{"formula": "columbite-type tin(IV) oxide", "xc": "r²SCAN", "remark": "without LO-TO splitting", "highest-frequency Γ mode without LO–TO splitting [cm-1]": 744, "expt.": "SnO2 (rutile, P42/mnm): highest zone-centre phonon = 779.5 cm⁻¹ (powder, 80 K, Raman spectroscopy)"}
{"formula": "NiAu4Ag", "sg": "P4/mmm", "xc": "SevenNet-l3i5 (machine-learned potential)", "remark": "without LO-TO splitting", "highest-frequency Γ mode without LO–TO splitting [cm-1]": 159}